Calculated properties

Within LAK, SrSi6 (strontium silicide) (Cmcm, No. 63) (remark: doubtful: it includes the strain energy of another functional's geometry) is found to have a formation energy of 0.06 eV/atom.

ZrTiN2 (zirconium titanium nitride) (P4/mmm, No. 123) was studied in PET-OMAD-S (machine-learned potential), where its formation energy equals -1.89 eV/atom.

intermetallic Pd6ZnHg (P-6m2, No. 187) was studied in MS2 (remark: doubtful: it includes the strain energy of another functional's geometry), where its formation energy equals -0.19 eV/atom.

Ta2Nb4C3 (tantalum niobium carbide) (C2/m, No. 12) was studied in PET-OMAD-S (machine-learned potential), where its formation energy equals -0.58 eV/atom.

RuCuAl2 (Cmme) was studied in PET-OMAD-S (machine-learned potential), where its formation energy equals -0.50 eV/atom.

A nanosheet of MnNi2Cl6 (manganese nickel chloride) (C2/m, No. 12) (1 layer) was studied in rev-vdW-DF2, where its formation energy equals -0.84 eV/atom.

A nanosheet of NbWS4 (niobium tungsten sulfide) (Cm, No. 8) (1 layer) was studied in optB88-vdW, where its formation energy equals -1.06 eV/atom.

Si3Ge3N8 (P-6, No. 174) was studied in revPBE (remark: doubtful: it includes the strain energy of another functional's geometry), where its formation energy equals -0.33 eV/atom.

Hf2ZrTa3N6 (P3m1) was studied in LAK (remark: doubtful: it includes the strain energy of another functional's geometry), where its formation energy equals -1.43 eV/atom.

Within DFT-PBEsol, Nb5W3C8 (niobium tungsten carbide) (I4/mmm, No. 139) is found to have a formation energy of -0.35 eV/atom.

Si5C3Sn2 (Cm, No. 8) was studied in SCAN (remark: doubtful: it includes the strain energy of another functional's geometry), where its formation energy equals 0.31 eV/atom.

Within PET-OMat-S+D3(BJ) (machine-learned potential), zinc-blende cadmium sulfide is found to have a formation energy of -0.68 eV/atom. When CdS (F-43m) is measured, the formation enthalpy is -147.6 kJ/mol, or -0.7651 eV/atom (powder, 298 K, oxide melt drop solution calorimetry).

Sb4S3Te3 (Cm, No. 8) was studied in MACE-MPA-0+D3(BJ) (machine-learned potential), where its formation energy equals -0.21 eV/atom.

A nanosheet of SbGaSe2Te (R3m, No. 160) (1 layer) was studied in revPBE+D3(BJ) (remark: doubtful: it includes the strain energy of another functional's geometry), where its formation energy equals -0.18 eV/atom.

Within DFT-PBEsol, CdHgSe2 (cadmium mercury selenide) (P3m1, No. 156) is found to have a formation energy of -0.39 eV/atom.

Within DFT-PBEsol, AgO4I (I-42m) (remark: doubtful: it includes the strain energy of another functional's geometry) is found to have a formation energy of 0.07 eV/atom.

Within PBE+D3(BJ), NaLiBaCa5N2 (Amm2) (remark: doubtful: it includes the strain energy of another functional's geometry) is found to have a formation energy of -0.41 eV/atom.

intermetallic BaSrBi (I4/mmm, No. 139) was studied in DFT-PBEsol, where its formation energy equals -0.76 eV/atom.

W3S5Te (Cm, No. 8) was studied in DFT-PBEsol (remark: doubtful: it includes the strain energy of another functional's geometry), where its formation energy equals -0.75 eV/atom.

Within MACE-MPA-0 (machine-learned potential), Ni2Si (dinickel silicide) (Fm-3m, No. 225) is found to have a formation energy of -0.40 eV/atom. Experiment gives Ni2Si (anti-PbCl2 type, low-temperature form, Pnma) a formation enthalpy of -132 kJ/mol (298 K).

Within SevenNet-0 (machine-learned potential), a sheet of Ta2PdS6 is found to have a formation energy of -0.85 eV/atom.

A sheet of TaMoSe4 was studied in DFT (r2SCAN), where its formation energy equals -0.80 eV/atom.

Within DFT (LDA), Al3PN2 (Cmc21, No. 36) (remark: doubtful: it includes the strain energy of another functional's geometry) is found to have a formation energy of -1.33 eV/atom.

Ba3ZrSn2O9 (barium zirconium tin oxide) (P-3m1, No. 164) was studied in MACE-MPA-0 (machine-learned potential), where its formation energy equals -2.69 eV/atom.

Within PBE+D3(BJ), a nanosheet of HfZrSe2Te2 (Pm, No. 6) (1 layer) is found to have a formation energy of -0.97 eV/atom.

A nanosheet of Ga2TeSe (R3m, No. 160) (1 layer) was studied in r²SCAN+D3(BJ) (remark: doubtful: it includes the strain energy of another functional's geometry), where its formation energy equals -0.46 eV/atom.

TiSiO4 (titanium orthosilicate) (Pmn21, No. 31) was studied in DFT-PBEsol (remark: doubtful: it includes the strain energy of another functional's geometry), where its formation energy equals -2.89 eV/atom.

Ni2AsBi (P-6m2, No. 187) was studied in PBE+rVV10L (remark: doubtful: it includes the strain energy of another functional's geometry), where its formation energy equals -0.10 eV/atom.

1T-TiSe2 (P-3m1) was studied in PET-OMat-S (machine-learned potential) (remark: doubtful: it includes the strain energy of another functional's geometry), where its formation energy equals -1.08 eV/atom.

Within PBE+D3(BJ), a nanosheet of Sn2S3Se (C2/m, No. 12) (1 layer) is found to have a formation energy of -0.42 eV/atom.

WMoC (tungsten molybdenum carbide) (P3m1, No. 156) was studied in vdW-DF (remark: doubtful: it includes the strain energy of another functional's geometry), where its formation energy equals -0.03 eV/atom.

Within DFT (LDA), As3P (R-3m, No. 166) is found to have a formation energy of 0.02 eV/atom.